## Ca2MgN2 in I4/mmm
r2SCAN+rVV10 results
formation energy: -0.84 eV/atom

## cubic perovskite KCuF3
r2SCAN results
volume: 12.9 Å³/atom
lab value: KCuF3 (I4/mcm): volume 13.48 Å³/atom (diffraction)

## orthorhombic NaAu3S2 in #72
r2SCAN+rVV10 results
formation energy: -0.40 eV/atom

## GdBiS3 in R3c
r2SCAN+rVV10 results
theoretical band gap: 2.01 eV